DFT results

formula  space group  case  functional  remark  result  lab value
MoZrN₂  P6̄  -  PET-OMAD-S (machine-learned potential)  -  frequency of the lowest Γ-point optical mode (negative values denote imaginary frequencies) 171.3 cm^-1  -
Ga2Al2N3As  Pm  -  PET-MAD-S 1.6 (machine-learned potential)  -  enthalpy of formation -0.71 eV per atom  -
ZnRhF6  R-3  -  vdW-DF-C09  -  net spin moment 0.12 μB/atom  -
mercury(II) molybdate  C2/c  +2.4% uniaxial strain along [100]  DFT-PBEsol  -  volume per atom 13.5 Å³/atom  unstrained HgMoO4 (C2/c): volume 13.58 Å³/atom (diffraction)
Hg₅SSe₃Te  R3m  -  DFT-HSE06  -  calculated energy band gap 0.00 eV  -
MnCu4In  F-43m  +1% uniaxial strain along [110]  DFT-r2SCAN  -  calculated energy band gap 0.00 eV  -
ZnPtSr₂  Amm2  -  LDA (VWN)  -  density of electronic states g(E) within roughly 0.2 eV on either side of the Fermi level 0.562 states/eV per atom; ⟨vF⟩ 4.603 10⁵ m/s  -
Hg₂MgSTe₂  P3m1  -  DFT-r2SCAN  -  enthalpy of formation -0.56 eV per atom  -
PbHgBr2I2  C2/m  -  rVV10  -  volume per atom 36.3 Å³/atom  -
LuAcS₃  Cmcm  -  HISS  without LO-TO splitting  highest Γ-point phonon frequency 360 cm^-1  -
CsRbAg2Se2  P4mm  -  DFT-r2SCAN  -  enthalpy of formation -0.78 eV per atom  -
NiVBaAs₂  I4̄m2  -  PBEsol+SOC  -  net spin moment 0.21 μB/atom  -
Cs2VI3F  Immm  +3% uniaxial strain along [010], other dimensions held  DFT-r2SCAN  -  frequency of the lowest Γ-point optical mode (negative values denote imaginary frequencies) -38.27 cm^-1  -
Al₆As₅Sb  P3m1  -  DFT-PBEsol  -  hole effective mass (harmonic mean over directions) 0.277 m_e; isotropic shear modulus μ (Hill approximation) 37.03 GPa; modulus of elasticity (Hill average) 94.06 GPa; second-order elastic constant C11 124.2 GPa; second-order elastic constant C12 43.12 GPa  -
TaLaCa₂O₆  R3̄  -  DFT-HSE06  -  calculated energy band gap 5.33 eV  -
RuNiRh  I4mm  -  DFT-r2SCAN  -  density of electronic states g(E) within roughly 0.2 eV on either side of the Fermi level 1.250 states/eV per atom; ⟨vF⟩ 3.695 10⁵ m/s; directionally averaged bare plasma frequency 6.816 eV; ħω_p,ab 7.141 eV; ħω_p,c 6.114 eV; (ρλ)_avg over directions 5.060 10⁻¹⁶ Ω m²  -
FrRbKH3  C2/m  -  r²SCAN+rVV10  -  enthalpy of formation -0.26 eV per atom  -
BTe  R3̄m  -  DFT (LDA)  -  calculated energy band gap 1.43 eV  -
Co4CuAgAl2  Cmmm  +4.5% biaxial strain in the (001) plane  DFT-r2SCAN  -  frequency of the lowest Γ-point optical mode (negative values denote imaginary frequencies) 69.77 cm^-1  -
Al₆P₅As  P4̄m2  +0.8% uniaxial strain along [001]  DFT-PBEsol  -  ΔE vs. the undeformed cell 0.322 meV/atom; tension-positive uniaxial stress 0.654 GPa  -
SiSe2F5  C2/m  -  MS-B86bl  doubtful: it includes the strain energy of another functional's geometry  enthalpy of formation -1.95 eV per atom  -
GaInZnSe₄  I4̄  -  DFT-r2SCAN  -  a-axis length 5.643 Å; cell parameter along the c axis 11.31 Å; mass density 5.216 g/cm³; average distance from each atom to its closest neighbor 2.457 Å  -
AgMg2GaO4  I-42m  -  DFT-r2SCAN  -  volume per atom 12.6 Å³/atom  -
In5GaP2Sb4  Cm  -  DFT-r2SCAN  -  mean bond length at the P site for 4-fold coordination 2.595 Å  -